Computed values

ordered Hf0.25Ti0.75O2 [Cmmm], ε_[100] = -1%, uniaxial by PET-OMAD-S (machine-learned potential) -> volume 11 Å³/atom
Cu2Sb2Te5 [P-3m1] by PBE+D3(BJ) -> volume 25 Å³/atom
SiO2 [I-4], (110)-plane biaxial strain: +0.75% by non-SCC DFTB (tight binding) -> volume 15 Å³/atom; vs experiment: unstrained SiO2 (P3221): volume 12.56 Å³/atom (298 K, diffraction)
PbSiN2 [P3m1], -0.5% biaxial strain in the (0001) plane by MACE-MPA-0+D3(BJ) (machine-learned potential) -> volume 16 Å³/atom
L21 AuCuZn2, ε_[111] = -1%, uniaxial by DFT-PBE -> volume 15 Å³/atom; vs experiment: unstrained AuCuZn2 (Fm-3m): volume 14.26 Å³/atom (diffraction)
Cd3GaN [Pm-3m] by PET-OMAD-S (machine-learned potential) -> volume 19 Å³/atom
GaAlP2 [P-4m2], +2% biaxial strain in the (001) plane by DFT-PBE -> volume 21 Å³/atom
VWO5 [I4mm] by DFT-PBEsol -> volume 16 Å³/atom
Si4GeC3 [P-43m] by DFT (r2SCAN) -> volume 13 Å³/atom
InAlO3 [R32] by optB88-vdW -> volume 11 Å³/atom
NbMoV2O8 [Pmmm] by SevenNet-l3i5 (machine-learned potential) -> volume 11 Å³/atom
MoNbN2 [P4/mmm] by rev-vdW-DF2 -> volume 11 Å³/atom
Ca2NBr [R-3m], (0001)-plane biaxial strain: +1.5% by SevenNet-0 (machine-learned potential) -> volume 21 Å³/atom
CdFe2O4 [I41/amd] by DFT-PBEsol -> volume 12 Å³/atom
ordered TiVSi1.5Ge0.5 [Pm], ε_[100] = -2.4%, uniaxial by DFT (r2SCAN) -> volume 14 Å³/atom
SCl6 [Im-3m] by rev-vdW-DF2 -> volume 25 Å³/atom
ordered Ge0.7Si0.3 [R3m], (0001)-plane biaxial strain: +1.5% by PET-MAD-S 1.6 (machine-learned potential) -> volume 22 Å³/atom
In3Al2GaO9 [P-3m1] by DFT-PBE -> volume 11 Å³/atom
ScMn6Sn3Si3 [P-6m2], (0001)-plane biaxial strain: +1.2% by PET-OMat-S (machine-learned potential) -> volume 16 Å³/atom
ordered GeS1.5Te0.25Se0.25 [Pm] by PBE+D3(BJ) -> volume 21 Å³/atom
TiTaCo6 [P4/mmm], ε_[100] = +1.2%, uniaxial by DFT (LDA) -> volume 11 Å³/atom
InN [P-6m2] by rev-vdW-DF2 -> volume 14 Å³/atom; vs experiment: InN (P63mc): volume 15.39 Å³/atom (diffraction)
Ge2ZrTiO6 [P4/mmm], at 6 GPa by DFT (LDA) -> volume 12 Å³/atom
VMn3O8 [R-3m], ε_[11-20] = +2.25%, uniaxial by PBE+D3(BJ) -> volume 11 Å³/atom